First-principles data

Crystal	Symmetry	Case	Method	Result	experiment
half-Heusler ScNiSb	No. 216	-	DFT (PBEsol)	volume 18.3 Å³ per atom	-
ZnCdSSe	No. 8	biaxial ε<sub>∥</sub> = +0.5%, (001) plane	hybrid DFT (HSE06)	calculated smallest direct gap 2.142 eV	Cd0.5Zn0.5S0.5Se0.5 (wurtzite, P63mc): band gap 2.45 eV (film, 300 K, optical transmission)